Simulation summary

r²SCAN+D3(BJ) run on Re₃S₅Te [Cm] finished: density = 8.288 g cm⁻³, ⟨dNN⟩ = 2.412 Å, length of lattice vector a = 5.559 Å, cell length b = 9.629 Å, unit-cell parameter c = 6.561 Å, cell angle beta (conventional cell) = 105.0 deg
r2SCAN meta-GGA run on Ag₃Ca₂ [Immm] finished: density = 5.537 g cm⁻³, ⟨dNN⟩ = 2.917 Å, length of lattice vector a = 4.389 Å, cell length b = 6.304 Å, unit-cell parameter c = 8.752 Å, Ag-site bond distance averaged over the first neighbor shell = 3.038 Å
r²SCAN+D3(BJ) run on Hf2Te3Se [Cm] finished: density = 7.649 g cm⁻³, ⟨dNN⟩ = 2.773 Å, length of lattice vector a = 14.99 Å, cell length b = 3.918 Å, unit-cell parameter c = 6.786 Å, cell angle beta (conventional cell) = 116.9 deg
r2SCAN meta-GGA run on SnZr₆Si [Pm3̄] finished: density = 6.784 g cm⁻³, ⟨dNN⟩ = 2.811 Å, length of lattice vector a = 5.539 Å, average distance d_avg from Si to the 12 nearest atoms = 3.084 Å, average distance d_avg from Sn to the 12 nearest atoms = 3.108 Å
DFT (PBEsol) run on ZnAlSn₆Ca₄ [P1] finished: density = 5.206 g cm⁻³, ⟨dNN⟩ = 2.924 Å, length of lattice vector a = 6.255 Å, cell length b = 6.330 Å, unit-cell parameter c = 8.642 Å, average distance d_avg from Al to the 4 nearest atoms = 2.804 Å
r2SCAN meta-GGA run on InPdCuY [F4̄3m] finished: density = 8.277 g cm⁻³, ⟨dNN⟩ = 2.898 Å, length of lattice vector a = 6.693 Å, mean distance between the copper site and the 8 closest atoms = 2.898 Å
r2SCAN meta-GGA run on In₃Co₄Ge [Pmmm] finished: density = 9.487 g cm⁻³, ⟨dNN⟩ = 2.555 Å, length of lattice vector a = 3.054 Å, cell length b = 4.325 Å, unit-cell parameter c = 8.651 Å, average distance d_avg from In to the 14 nearest atoms = 2.850 Å
DFT (PBEsol) run on SnY₂La [P4mm] finished: density = 6.171 g cm⁻³, ⟨dNN⟩ = 3.143 Å, length of lattice vector a = 4.194 Å, unit-cell parameter c = 6.660 Å, mean distance between the tin site and the 12 closest atoms = 3.475 Å
r2SCAN meta-GGA run on Nb₅Mn₂ [R3̄m] finished: density = 8.632 g cm⁻³, ⟨dNN⟩ = 2.609 Å, length of lattice vector a = 4.484 Å, unit-cell parameter c = 19.04 Å, mean distance between the manganese site and the 14 closest atoms = 2.883 Å
r2SCAN meta-GGA run on AgCs₅O₂Te [P4/mmm] finished: density = 4.384 g cm⁻³, ⟨dNN⟩ = 2.773 Å, length of lattice vector a = 5.969 Å, unit-cell parameter c = 9.909 Å, mean distance between the silver site and the 2 closest atoms = 2.013 Å
r2SCAN meta-GGA run on BaSrH3I [C2/m] finished: density = 4.501 g cm⁻³, ⟨dNN⟩ = 2.715 Å, length of lattice vector a = 17.48 Å, cell length b = 4.356 Å, unit-cell parameter c = 7.611 Å, cell angle beta (conventional cell) = 115.4 deg
r2SCAN meta-GGA run on InTaO₂ [R3̄m] finished: density = 9.285 g cm⁻³, ⟨dNN⟩ = 2.220 Å, length of lattice vector a = 3.007 Å, unit-cell parameter c = 22.45 Å, mean distance between the tantalum site and the 6 closest atoms = 2.115 Å
r2SCAN meta-GGA run on antifluorite Rb₂Se [Fm3̄m] finished: density = 3.178 g cm⁻³, ⟨dNN⟩ = 3.487 Å, length of lattice vector a = 8.053 Å, mean distance between the selenium site and the 8 closest atoms = 3.487 Å [measured: density 3.22 g/cm³ (cubic, 298 K), a = 8.019 Å (diffraction)]
r2SCAN meta-GGA run on KGeO₃ [P4mm] finished: density = 3.792 g cm⁻³, ⟨dNN⟩ = 1.973 Å, length of lattice vector a = 3.465 Å, unit-cell parameter c = 5.824 Å, mean distance between the germanium site and the 5 closest atoms = 1.836 Å
r2SCAN meta-GGA run on AlCsS₂ [C2/c] finished: density = 2.970 g cm⁻³, ⟨dNN⟩ = 2.614 Å, length of lattice vector a = 7.541 Å, cell length b = 12.40 Å, unit-cell parameter c = 5.789 Å, cell angle beta (conventional cell) = 112.2 deg
r2SCAN meta-GGA run on Cu₂OSe [I4̄2d] finished: density = 6.153 g cm⁻³, ⟨dNN⟩ = 2.049 Å, length of lattice vector a = 4.868 Å, unit-cell parameter c = 10.12 Å, mean distance between the copper site and the 2 closest atoms = 1.938 Å
r2SCAN meta-GGA run on RuV₂Ti₂ [R3̄m] finished: density = 6.882 g cm⁻³, ⟨dNN⟩ = 2.440 Å, length of lattice vector a = 4.436 Å, unit-cell parameter c = 12.69 Å, mean distance between the vanadium site and the 14 closest atoms = 2.840 Å
r²SCAN+rVV10 run on HfSe2 [P63mc] finished: density = 7.285 g cm⁻³, ⟨dNN⟩ = 2.669 Å, length of lattice vector a = 3.753 Å, unit-cell parameter c = 12.58 Å, mean distance between the hafnium site and the 6 closest atoms = 2.669 Å [measured: HfSe2 (P-3m1): density 7.46 g/cm³]
r2SCAN meta-GGA run on Mo₇Nb [I4/mmm] finished: density = 9.978 g cm⁻³, ⟨dNN⟩ = 2.736 Å, length of lattice vector a = 4.477 Å, unit-cell parameter c = 12.70 Å, mean distance between the niobium site and the 8 closest atoms = 2.754 Å
DFT (PBEsol) run on GaNaO₂ [R3̄m] finished: density = 4.189 g cm⁻³, ⟨dNN⟩ = 2.042 Å, length of lattice vector a = 3.027 Å, average distance d_avg from Na to the 2 nearest atoms = 2.096 Å [measured: GaNaO2 (β-NaFeO2 type, Pna21): density 3.91 g/cm³]
r2SCAN meta-GGA run on VLiCsKTe₄ [I4̄] finished: density = 3.894 g cm⁻³, ⟨dNN⟩ = 2.842 Å, length of lattice vector a = 8.553 Å, unit-cell parameter c = 8.631 Å, mean distance between the cesium site and the 4 closest atoms = 3.779 Å
r2SCAN meta-GGA run on NbLiSO₆ [R3] finished: density = 4.427 g cm⁻³, ⟨dNN⟩ = 1.718 Å, length of lattice vector a = 4.891 Å, unit-cell parameter c = 12.38 Å, mean distance between the sulfur site and the 6 closest atoms = 1.653 Å
DFT (PBEsol) run on FeCa₂O₃ [Immm] finished: density = 4.223 g cm⁻³, ⟨dNN⟩ = 2.023 Å, length of lattice vector a = 3.262 Å, cell length b = 3.697 Å, unit-cell parameter c = 12.00 Å, mean distance between the calcium site and the 7 closest atoms = 2.430 Å
r2SCAN meta-GGA run on pyrochlore Ti₂Lu₂O₇ [Fd3̄m], under biaxial strain of -0.5% in the (001) plane finished: density = 7.460 g cm⁻³, ⟨dNN⟩ = 2.004 Å, minimum distance from O to its nearest neighbors = 1.943 Å, longest O–X distance (X = first-shell neighbor) = 2.160 Å, lattice strain perpendicular to the (001) planes = 0.333 % [measured: unstrained Ti2Lu2O7 (Fd-3m): density 7290 kg/m³]